- AlN (F-43m): HSE06@PBE theoretical minimum vertical band gap 5.579 eV; vs experimental value: AlN (F-43m): smallest direct gap = 5.93 eV (film, spectroscopic ellipsometry)